First-principles data

When monoclinic Sb4As2TeS3 (space group Cm) is calculated with vdW-DF-C09 (remark: doubtful: the gap is so narrow that the bands may be crossed or inverted), the computed E_g^dir is 0.149 eV. When monoclinic Ba4PtPd (space group C2/m) is calculated with r2SCAN+rVV10, the cell volume per atom is 44.8 A^3/atom. In the lab, MnAlGe (P4/nmm) shows a net moment of 0.567 μB/atom (extrapolated to 0 K, by magnetisation measurements, on a single crystal). We ran DFT-r2SCAN on Cu2Sb-type MnAlGe (space group P4/nmm) and found that its magnetic moment is 0.72 Bohr magnetons per atom. We ran DFT-HSE06 on rhombohedral LiH3N3C3Se3Cl (space group R3m) and found that its computed energy band gap is 2.08 eV. We ran rSCAN on orthorhombic ordered InP0.25As0.75 (space group Amm2) and found that its computed energy band gap is 0.26 eV. We ran DFT-r2SCAN on trigonal Pd4CuIn5 (space group P3m1) and found that its N(E) within ~0.2 eV of E_F is 0.415 states/eV per atom. We ran r2SCAN-L on Ba3Y2MoO9 (space group P-3m1) and found that its computed energy band gap is 2.10 eV. When MgZn2SSe2 (space group Imm2) is calculated with MACE-MPA-0 (machine-learned potential), the incompressibility is 56 GPa. When orthorhombic Cs3NbO4 (space group Imm2) ((001) biaxial strain, ε = +0.75%) is calculated with DFT-HSE06, the computed energy band gap is 4.76 eV. We ran SCAN on trigonal Zr2TiVS8 (space group P-3m1) and found that its computed energy band gap is 0.00 eV. We ran HSE12s on tetragonal Y2PdAu3Ga4 (space group P-4m2) (constrained to the Y2PdCu3Ga4 lattice) and found that its N(E) within ~0.2 eV of E_F is 0.381 states/eV per atom. When a sheet of BiSb3SeTe5 (ΔL/L_0 = +4% along the in-plane direction orthogonal to a shortest lattice vector, other dimensions clamped) is calculated with DFT-PBEsol (remark: doubtful), the CBM depth below vacuum is 4.65 eV. We ran PET-OMat-S (machine-learned potential) on cubic Cd3SbCl3 (space group Pm-3m) and found that its longitudinal sound speed in the polycrystalline material is 3.555 km s⁻¹, its S-wave velocity of the polycrystalline material is 1.871 km s⁻¹ and its θ_D from the mean sound velocity is 206.7 K. We ran WC on monoclinic Mg2Pb5S5Se2 (space group Cm) ([010] axis strained by -3%, remaining dimensions unchanged) and found that its computed E_g^dir is 0.709 eV. We ran DFT-PBEsol on orthorhombic MnCo4Ga3 (space group Pmmm) ((100) biaxial strain, ε = +0.8%) and found that its magnetic moment is 0.56 Bohr magnetons per atom. When LaTaN2O (space group Fmmm) is calculated with DFT-HSE06 (remark: doubtful), the directional harmonic mean hole mass ⟨1/m_h*⟩⁻¹ is 2.506 m_0.